Computed values

With HSE06, we obtain for lithium orthotitanate (Li<sub>4</sub>TiO<sub>4</sub>) (Cmcm) a theoretical E<sub>g</sub> of 6.44 eV.
Calculations on Ge<sub>2</sub>N<sub>2</sub>O (Cmc2<sub>1</sub>) with PBEsol yield a crystallographic density D<sub>x</sub> of 4.501 g/cm^3, a unit cell dimension a of 9.375 Å, a cell parameter along the b axis of 5.795 Å and a c lattice constant of 5.141 Å. Experimentally, Ge2N2O (Cmc21) has a = 9.312, b = 5.755, c = 5.105 Å (diffraction, on the paper's own axes).